First-principles data

titanium diselenide (TiSe2) (Pbcn, No. 60) by PBEsol -> volume per atom 21.0 Å3/atom; vs lab value: TiSe2 (P-3m1): volume 21.60 Å³/atom (diffraction)
ZrSn2S4Se2 (P3m1, No. 156) by HSE06+D3(BJ) -> volume per atom 22.4 Å3/atom